Crystal  Space group  System  Theory  Remark  Result  experiment
PdNi  P-6m2  -  EAM (force field)  -  elastic tensor component C44 34.74 GPa; Poisson's ratio from the Hill-averaged bulk and shear moduli 0.363; polycrystalline longitudinal sound velocity 4.541 km/s; polycrystalline transverse sound velocity 2.103 km/s; Debye temperature derived from elastic moduli 298.0 K  -
zincblende indium monophosphide  F-43m  +2.4% biaxial strain in the (110) plane, other dimensions held  GW (G0W0 from PBE)  -  computed band gap 0.54 eV  unstrained InP (zinc blende, F-43m): band gap = 1.34 eV (300 K)
LaTaN2O  Fmmm  -2% uniaxial strain along [010]  HSE06@PBE  -  computed direct band gap 1.941 eV  unstrained LaTaN2O (alloy, Imma): band gap = 2.0 eV (optical measurement)
fluorite-type CoSi2  Fm-3m  +1% biaxial strain in the (001) plane  MACE-MPA-0 (machine-learned potential)  -  elastic strain energy 1.370 meV/atom; half-trace of the in-plane stress tensor (compression negative) 1.668 GPa  -
TaVNb2O10  Cm  -  rSCAN  doubtful: the cells may differ in a second way, such as a distortion that only some of them made, so their differences needn't come from the stated change  hole effective mass mh* harmonically averaged over directions 2.415 m₀  -
gamma-indium sesquiselenide  -  -  PBE  doubtful: it includes the strain energy of another functional's geometry  ΔHf -0.52 eV per atom  In2Se3 (SOL-A): formation enthalpy = -78 kcal/mol, or -0.676 eV/atom (298 K)
As2FeAlO6  R3m  -  PBEsol  -  magnetization M 0.50 μB/atom  -
Cs2MnFeS4  Imm2  -1% biaxial strain in the (001) plane  optB88-vdW  not the ground state  magnetization M 0.53 μB/atom  -
Ir2PtNiSi4  Pm  -  WC  doubtful: it includes the strain energy of another functional's geometry  ΔHf -0.68 eV per atom  -
AsCoO2S  Pmm2  at 4.5 GPa  rev-vdW-DF2  -  magnetization M 0.00 μB/atom  -
SnGe3  P6_3mc  +3% uniaxial strain along [0001]  PET-OMat-S (machine-learned potential)  -  volume 27.6 Å³/atom  -
D022 niobium trialuminide  I4/mmm  -  MACE-MPA-0 (machine-learned potential)  -  ΔHf -0.44 eV per atom  -
Sc2Ni2N3Br3  P-6m2  on the lattice of Sc2Ni2N3Cl3  LDA  -  magnetization M 0.16 μB/atom  -
Ag2AlGaTe4  I-4  -  r²SCAN  -  me* 0.11 m₀  -
Zn6SSe5  P3m1  -  AM05  -  Debye temperature derived from elastic moduli 264.5 K  -
HfSSe  P3m1  +1.5% biaxial strain in the (0001) plane  PBE0  -  computed band gap 2.10 eV  -